Calculated properties

GGA-PBEsol gives CrPt$_4$CoP (P4/mmm) (remark: doubtful) a mean atomic volume of 14 Å3/atom.
When C5H12Cl2N2Pd (P212121) at ambient pressure is measured, the volume is 10.13 Å³/atom (150 K, diffraction). rVV10 predicts that C5H12Cl2N2Pd (P212121) (at 4.5 GPa) has a mean atomic volume of 8 Å3/atom.